Calculations on Ag4SeF2 [I4/mmm, No. 139] with HSE06 (remark: doubtful: it includes the strain energy of another functional's geometry) yield a ΔHf of -0.6 eV per atom.
Calculations on YIrAl [P-62m] with r²SCAN (remark: doubtful: it includes the strain energy of another functional's geometry) yield a ΔHf of -1.0 eV per atom.
With LDA, we obtain for Ni4In3Sn2Sb [P3m1] (remark: doubtful: it includes the strain energy of another functional's geometry) a ΔHf of -0.2 eV per atom.
With r²SCAN, we obtain for Cu2CrGeSe4 [I-42m, No. 121] a ΔHf of -0.4 eV per atom.
Experimentally, Sr2PbO4 (Pbam) has a formation enthalpy of -1565 kJ/mol, or -2.317 eV/atom (powder, 298.15 K, isoperibol solution calorimetry in 6M HCl). With LDA, we obtain for Sr2PbO4 [I4/mmm] (remark: doubtful: it includes the strain energy of another functional's geometry) a ΔHf of -2.3 eV per atom.
Calculations on Sn3V3C4Ge2 [Pmm2, No. 25] with PBEsol yield a ΔHf of 0.5 eV per atom.
With SG4, we obtain for IrRu6 [R-3m] a ΔHf of 0.1 eV per atom.
Calculations on Ca3PdCu [P2_1/m, No. 11] with r²SCAN yield a ΔHf of -0.4 eV per atom.
Calculations on Ba6MgHg [I4/mmm] with PET-OMat-S (machine-learned potential) yield a ΔHf of -0.1 eV per atom.
Calculations on Pd4Pt4Si3Ge [I4mm] with PBEsol yield a ΔHf of -0.6 eV per atom.
Calculations on Ti4PbSiC2 [P-6m2, No. 187] with PBEsol yield a ΔHf of -0.8 eV per atom.
With HSE06, we obtain for Sr5Cd [P4/mmm] a ΔHf of -0.1 eV per atom.
Calculations on Zn3GeS4 [Pmm2] with N12 yield a ΔHf of -0.5 eV per atom.
With SCAN, we obtain for C18H10Br2N2 [P2_1/c, No. 14] (remark: doubtful: it includes the strain energy of another functional's geometry) a ΔHf of -0.1 eV per atom.
Calculations on Ba2Sb3AsP2 [P1] with HSE06 yield a ΔHf of -0.6 eV per atom.
With rev-vdW-DF2, we obtain for VWSe3Te [C2/m, No. 12] a ΔHf of -0.4 eV per atom.
Calculations on C2Cl4N3Bi [Cmcm, No. 63] with r²SCAN (remark: doubtful: it includes the strain energy of another functional's geometry) yield a ΔHf of 0.1 eV per atom.
With MACE-MPA-0 (machine-learned potential), we obtain for KDyTe2 [R-3m, No. 166] a ΔHf of -1.4 eV per atom.
In experiments on CaSO4 (Cmcm), the formation enthalpy is -1434.5 kJ/mol (298 K, anhydrous). Calculations on CaSO4 [I4_1/a, No. 88] with PBEsol yield a ΔHf of -2.3 eV per atom.
Calculations on KTaI6 [C2/m, No. 12] with rev-vdW-DF2 yield a ΔHf of -1.0 eV per atom.
With HSE06, we obtain for Cu2ZnGeS2Te2 [C2] a ΔHf of -0.4 eV per atom.
With PBEsol, we obtain for ordered La4YSbSe0.5S1.5 [C2/m, No. 12] a ΔHf of -1.2 eV per atom.
Calculations on Li3MgRe2Pd18 [I4mm] with SevenNet-0 (machine-learned potential) yield a ΔHf of -0.2 eV per atom.
Calculations on InSc2BSb4 [P-4m2, No. 115] with PET-OMat-S (machine-learned potential) yield a ΔHf of 0.1 eV per atom.